optB88-vdW gives the (10-10) Zr6RuIn surface (R-3, #148) (4.7 Å thick film) a vacuum work function of 3.71 eV. DFT (PBEsol) gives the point defect V_Si^× in SnGe3Si2N8 (R-3m, #166) (supercell of 56 atoms) (remark: doubtful: the moment doesn't fit the electron count, so bands are partly filled on this k-mesh) a total spin magnetic moment of the cell of 3.414 μ_B and a largest atomic spin magnetic moment of 0.394 μ_B. DFT (r2SCAN) gives Zr2B (R3m, #160) a length of lattice vector a of 3.209 Å, a lattice parameter c of 34.50 Å, a mass per unit volume of 6.258 g/cc, a mean distance to the closest neighbouring atom of 2.506 Å and a minimum atomic pair distance r_min of 1.853 Å. HISS predicts that the (100) PbSbO2I surface (Cmcm, #63) (11.5 Å thick film) has a computed smallest direct gap of 2.699 eV. Experimentally, bulk PbSbO2I (alloy, I4/mmm) has a band gap of 2.48 eV (UV/Vis diffuse reflectance). OFR2 gives Fe4Co6AlGa (C2/m) a N(E) within ~0.4 eV of EF of 0.417 states/eV per atom, a spin polarization near the Fermi level of -8.28 % and a largest atomic spin magnetic moment of 2.844 μ_B. DFT (PBEsol) predicts that HfTi2Co2Li3 (Ama2, #40) has a ΔHf of -0.02 eV atom⁻¹. SOGGA11 predicts that Ti substituting for V (site 3 of 3) in HfV3Al2C2 (P3m1) (1 in 12) has a substitution energy E_sub of -0.41 eV. r2SCAN+D3(BJ) gives an ultrathin sheet of TiSTe (R-3m, #166) (3-layer-thick film) a N(E) within ~0.2 eV of EF of 0.397 states/eV per atom. DFT (r2SCAN) predicts that MgTa3Fe8 (Cm, #8) has a length of lattice vector a of 8.381 Å, a lattice parameter b of 4.839 Å and a lattice parameter c of 8.395 Å. DSH gives a neutral Al-on-As antisite in Ga2Al2P3As (Cmm2) (32-atom cell) a total spin magnetic moment of the cell of 2 μ_B and a largest atomic spin magnetic moment of 0.296 μ_B. DFT-LDA predicts that the (100) CuBiS2 surface (Fdd2, #43) (3.8 Å thick film) has an electron affinity of 3.42 eV. DFT (PBEsol) gives In2AgAuAs4 (P-1, #2) a N(E) within ~0.4 eV of EF of 0.268 states/eV per atom and an energy of mixing ΔE_mix (reference states: InAuAs2 and InAgAs2, both in space group C2/m) of -1.502 meV/atom.